Computed values

The (001) face of alpha-zirconium monosilicide was studied in r²SCAN, where its work function φ equals 3.54 eV.

alpha-germanium selenide was studied in HSE06, where its computed minimum direct energy gap equals 1.38 eV and its computed electronic band gap Eg with SOC included equals 1.36 eV. Experimentally, it has a smallest direct gap of 1.21 eV (orthorhombic layered, 300 K, photoreflectance) and a band gap of 1.0 eV (single crystal, optical absorption).

Within r²SCAN, Ge3PbSe4 [Pm] is found to have a density of 5.96 g cm⁻³, a ΔE vs. competing phases of 55 meV per atom and a crystal binding energy relative to isolated atoms of 3.37 eV atom⁻¹.

Within a Pourbaix diagram (r²SCAN, with tabulated energies of ions and oxides), ilmenite-type ZnGeO3 [R-3] (pH: 7) is found to have an energy above the Pourbaix hull at pH = 7 and E = 1.23 V of 0.04 eV atom⁻¹, an atomic fraction lost to dissolution or gas evolution at pH 7 and 1.23 V (excluding O and H) of 100 % and a V(O-containing solid products)/V(parent) at pH 7, E = 1.23 V of 0.0.

Hf5NiSn3 [P63/mcm] was studied in r²SCAN, where its G-modulus equals 65 GPa and its Young's modulus equals 166 GPa.

Within r²SCAN, Co7Ir3 [Amm2] is found to have a maximum local moment m_max of 2.09 Bohr magnetons, a spontaneous magnetization of 1.45 T, an unsigned degree of spin polarisation at EF of 50 % and a min(E_non-FM) − EFM of 12 meV per magnetic atom.

The (401) surface of La2HgO2S2 [C2/m] was studied in r²SCAN, where its VBM depth below vacuum equals 5.14 eV.

Ti4GaC3 [P63/mmc] was studied in r²SCAN, where its computed band gap Eg equals 0.00 eV.

The (20-25) face of Fe7W6 [R-3m] was studied in r²SCAN, where its work function φ equals 4.54 eV.

As2Ba2OSr2 [I4/mmm] was studied in HSE06, where its computed minimum direct energy gap equals 1.19 eV and its computed electronic band gap Eg with SOC included equals 1.07 eV.

Within r²SCAN+rVV10, a neutral Ta vacancy in Rb2TaNiSe4 [C2/c] is found to have a vacancy-induced Δμ_tot of -1 Bohr magnetons.

F6SnSr [Fm-3m] was studied in r²SCAN0, where its formation energy equals -3.40 eV atom⁻¹.

arsenopyrite-type AsRuS was studied in HSE06, where its net spin moment equals 0.00 Bohr magnetons per atom.

KTe16Zr12 [P-1] was studied in r²SCAN, where its density equals 6.16 g cm⁻³, its ΔE vs. competing phases equals -9 meV per atom, its crystal binding energy relative to isolated atoms equals 4.74 eV atom⁻¹ and its electronic DOS g(EF) equals 0.44 per eV per atom.

Al31BiGe16S16 [P2] was studied in an optimally tuned hybrid with spin-orbit coupling, where its computed band gap Eg equals 1.46 eV.

Ge2NiRh [P21/m] was studied in r²SCAN, where its mean atomic volume equals 14.4 Å³/atom.

Within r²SCAN+rVV10, the (10-10) face of wurtzite gallium phosphide [P63mc] is found to have an electron affinity Eea calculated with a semilocal XC functional of 3.66 eV and a depth of the valence band maximum below the vacuum level in semilocal DFT of 5.39 eV. Experiment gives GaP (F-43m) an ionisation energy of 6.05 eV. Experiment gives GaP (cubic, F-43m) an electron affinity of 4 eV.

The (100) surface of BaSm2Se4 [Pnma] was studied in band alignment in G0W0 (on r²SCAN's bands) (remark: 4f levels left out), where its IP (G0W0) equals 5.37 eV, its G0W0 electron affinity equals 2.67 eV, its G0W0 driving force for photocatalytic hydrogen evolution at pH 7 equals 1.35 eV, its hole driving force for water oxidation (G0W0, pH 7) equals 0.11 eV and its limiting driving force for water splitting at pH 7 on the most stable surface (G0W0) equals 0.11 eV.

The (001) surface of AgIn [Pnma] was studied in r²SCAN, where its γ_surf equals 0.59 J m⁻².

Within BEEF-vdW, on RPBE's structures, the (100) surface of Sc3ZrO [Cm] is found to have a BEEF-vdW hydrogen adsorption energy E_ads of -1.13 eV.

Within HSE06, aluminum tantalate (AlTaO4) [Cmmm] is found to have a computed minimum direct energy gap of 3.49 eV.

Within r²SCAN, the (001) face of BiCeIn2 [P4/mmm] is found to have a γ_surf of 0.61 J m⁻².

langasite-type Ga5La3O14Sn was studied in PBEsol, where its net spin moment equals 0.00 Bohr magnetons per atom.

The (11-20) face of GaHSiSr [P3m1] was studied in r²SCAN+rVV10, where its γ_surf equals 1.04 J m⁻².

The (310) surface of Ti2Ga3 [P4/m] was studied in r²SCAN, where its work function φ equals 4.19 eV.

Within the study of adsorption in HSE06 (starting from r²SCAN+rVV10's structures), the (0001) face of 1T-zirconium disulfide [P-3m1] (remark: at this coverage) is found to have a H adsorption energy (HSE06) of 0.96 eV.

Within HSE06, CuGaHg2Se4 [I-42m] is found to have a computed minimum direct energy gap of 0.48 eV and a computed electronic band gap Eg with SOC included of 0.38 eV.

Within r²SCAN, the (110) face of Heusler Co2FeSi (slab: large) is found to have a DFT-r2SCAN adsorption energy of atomic hydrogen of -0.76 eV, a DFT-r2SCAN adsorption energy of atomic nitrogen of -0.40 eV and a r2SCAN adsorption energy of H relative to that of N of -0.366 eV.

The (100) face of BiNiSe [P213] was studied in RPBE, where its DFT-RPBE adsorption energy E_ads of H equals 0.182 eV, its CO adsorption energy (RPBE) equals -0.76 eV and its RPBE adsorption energy of H relative to that of CO equals 0.94 eV.

Ge5Ti6 [Ibam] was studied in r²SCAN, where its G-modulus equals 93 GPa and its Young's modulus equals 227 GPa.

Within band alignment in G0W0 (on r²SCAN's bands), the (111) face of mercury tungstate (HgWO4) [C2/c] is found to have a G0W0 ionization potential of the most stable surface of 8.65 eV and a one-shot GW electron affinity at the most stable facet of 4.57 eV.

Interstitial B in V3Ga2C [P4132] was studied in r²SCAN, where its B–host binding energy for a single guest atom equals -2.03 eV, its partial atomic volume of a single added B atom equals 9.1 Å^3 and its change in total magnetization of the cell upon insertion of one B atom equals 0.00 Bohr magnetons.